Zr2AgGa (Fm-3m) was studied in hybrid DFT (HSE06), where its calculated Eg equals 0.00 eV. Within AM05, CuSi2P3 (Imm2) is found to have a calculated Eg of 0.00 eV. Within LC-ωPBE, Ba2ScFeO6 (Fm-3m) (remark: not the ground state) is found to have a calculated Eg of 7.10 eV. calcium titanate-type magnesium aluminum oxide (+0.5% [001] uniaxial strain) was studied in hybrid DFT (HSE06), where its calculated Eg equals 7.08 eV. RbScC2S4O2 (P-1) was studied in DFT (r2SCAN), where its calculated Eg equals 1.57 eV. Within r2SCAN+D4, KNa3O2 (P-4m2) is found to have a calculated Eg of 2.27 eV. Within N12, CdMg7S5Se3 (P3m1) is found to have a calculated Eg of 2.50 eV. AlBAs2 (P-4m2) was studied in HSE12s, where its calculated Eg equals 1.26 eV. Within DD-RSH-CAM, GeSb2S4 (R-3m) is found to have a calculated Eg of 0.61 eV. AuNCO (P21/m) (in the AgNCO lattice) was studied in mBJ, where its calculated Eg equals 3.00 eV. TiSnPtS6 (R3) (+2.4% biaxial strain parallel to (0001), zero out-of-plane strain) was studied in HSEsol+SOC, where its calculated Eg equals 1.16 eV. CsNaCrCl6 (P312) was studied in r2SCAN+rVV10 (remark: doubtful: the run may have ended in a false, metastable or unconverged electronic or spin state), where its calculated Eg equals 0.00 eV. Sc2AlN3 (Immm) (+3.6% [010] uniaxial strain) was studied in hybrid DFT (HSE06), where its calculated Eg equals 1.61 eV. Within r2SCAN+rVV10, SnSiO4 (Cmmm) is found to have a calculated Eg of 3.03 eV. Within hybrid DFT (HSE06), KInO2 (P63/mmc) (in the KRhO2 lattice) is found to have a calculated Eg of 4.57 eV. Ta3Nb3CN2 (P3m1) was studied in HSE12+SOC, where its calculated Eg equals 0.00 eV. CaHOF (R3m) (-0.8% (0001) biaxial strain) was studied in WC, where its calculated Eg equals 5.13 eV. Within hybrid DFT (HSE06), Sc6Au4AlIn (I4/mmm) is found to have a calculated Eg of 0.00 eV. Within DFT (r2SCAN), 2-MnP4 (P-1) (+1% biaxial strain in the (010) plane) is found to have a calculated Eg of 0.62 eV. As measured, unstrained MnP4 (monoclinic 8-layer (8L), C2/c) has a band gap of 0.28 eV (single crystal, thermal gap, twice the resistivity activation energy, resistivity vs temperature). Ti2Te (P63/mmc) was studied in PBEsol+DMFT, where its calculated Eg equals 0.00 eV. Within HISS, In2Al3P5 (Imm2) is found to have a calculated Eg of 2.54 eV. MoVIr2 (P4/mmm) was studied in SCAN, where its calculated Eg equals 0.00 eV. Within HISS, Ta3Ru4Cu (Pmmm) is found to have a calculated Eg of 0.00 eV. SrCaAuAs (F-43m) (in the SrCaAuSb lattice) was studied in hybrid DFT (HSE06), where its calculated Eg equals 0.61 eV. Within hybrid DFT (HSE06), RbKPb2S3 (Cm) is found to have a calculated Eg of 1.91 eV. Within hybrid DFT (HSE06), SnGeSeTe (R3m) is found to have a calculated Eg of 0.65 eV. Within DFT (LDA), BiInSe2 (R3m) is found to have a calculated Eg of 0.63 eV. Zn3In (I4/mmm) was studied in HSEsol+SOC, where its calculated Eg equals 0.00 eV. SrPb4Se2S3 (Immm) was studied in evGW0@PBEsol, where its calculated Eg equals 1.30 eV. Within HSEsol, CaReF6 (R-3) (+1% (11-20) biaxial strain) is found to have a calculated Eg of 3.85 eV. Within HISS, LaY5Mo2O12 (P1) is found to have a calculated Eg of 3.78 eV. Within hybrid DFT (HSE06), chalcopyrite MgSiP2 (I-42d) is found to have a calculated Eg of 2.01 eV. In experiments on it, the band gap is 2.34 eV (chalcopyrite, UV-vis-NIR transmittance).